anatase titania, -2% biaxial strain parallel to (001) by PBE0 => theoretical band gap 4.69 eV; vs experiment: unstrained TiO2 (anatase, I41/amd): band gap = 3.2 eV (bulk value)
CsCr5Se8 in C2/m, pressure: 2 GPa by PBEsol+DMFT => theoretical band gap 0.71 eV
Zn4HgSeTe4 in I4mm by DFT (PBEsol) => theoretical band gap 0.00 eV
Fe2WMoS8 in Imm2 by PBEsol+DMFT => theoretical band gap 0.00 eV
Rb4MoS4 in P-43m, +3.6% shear strain between [110] and [001] by HSE06@PBE => theoretical band gap 1.43 eV
Al3AuO6 in P-1, pressure: 2 GPa by BLYP+D3(BJ) => theoretical band gap 1.57 eV
PbSnS2 in Amm2, -1% biaxial strain in the (001) plane by hybrid DFT (HSE06) => theoretical band gap 0.83 eV; vs experiment: unstrained PbSnS2 (Pnma): optical gap = 1.05 eV
AlBrI2 in P-1, pressure: 4 GPa by GLLB-SC => theoretical band gap 4.31 eV
LiH3NI in P21 by OFR2 => theoretical band gap 4.33 eV
As4Te5 in P2_1/m by HSE06+D3 => theoretical band gap 1.37 eV
Fe7Ni2 in P-3m1, +1.2% biaxial strain in the (0001) plane by hybrid DFT (HSE06) => theoretical band gap 0.00 eV
BaZnHgGa2 in Imm2 by DFT (PBEsol) => theoretical band gap 0.00 eV
Zr2MnIr2RuAl2 in P-4m2 by hybrid DFT (HSE06) => theoretical band gap 0.00 eV
Fe2Co3Pt2Ni in Pmm2 by r2SCAN-L => theoretical band gap 0.00 eV
Ta3TiRh4Cu16 in P-43m, at 2 GPa by DFT (r2SCAN) => theoretical band gap 0.00 eV
CoPt2Ni9 in P-3m1, biaxially strained by +1% in the (0001) plane, cell otherwise fixed by DFT (PBEsol) => theoretical band gap 0.00 eV
C3H9ClSi in P2_1/m, +1% biaxial strain parallel to (100) by HSE06+D3 => theoretical band gap 7.22 eV
Ba2InO3Br in P4/nmm by DD-RSH-CAM => theoretical band gap 4.24 eV
M-gadolinium orthoniobate, ε_[010] = -2%, uniaxial by hybrid DFT (HSE06) (remark: doubtful: the k-points may have missed a band edge, or a crossing of bands) => theoretical band gap 5.15 eV; vs experiment: unstrained GdNbO4 (monoclinic fergusonite, C2/c): band gap = 4.93 eV (powder, UV-vis diffuse reflectance)
PbZnSbF in P4/nmm by hybrid DFT (HSE06) => theoretical band gap 0.00 eV
SrB2S4 in R-3, +2% biaxial strain parallel to (0001) by DSH => theoretical band gap 4.87 eV
Sc2In2As3F3 in C2 by evGW0@r2SCAN => theoretical band gap 0.92 eV
Sc3SiS2 in Immm, +1% biaxial strain parallel to (001) by DFT (LDA) => theoretical band gap 0.00 eV
V6CrRu in Cmmm by hybrid DFT (HSE06) => theoretical band gap 0.00 eV